Calculated properties

Zn3SSe2 in P3m1, #156, +1% uniaxial strain along [1-100], other dimensions held | GGA-PBEsol (remark: doubtful) | mean electronic relative permittivity 7.002 | long-wavelength refractive index (mean over directions) 2.646
Ag5Pb2O6 in P-31m | r2SCAN meta-GGA | volume 15 Å³ per atom [observed: volume 15.03 Å³/atom (diffraction)]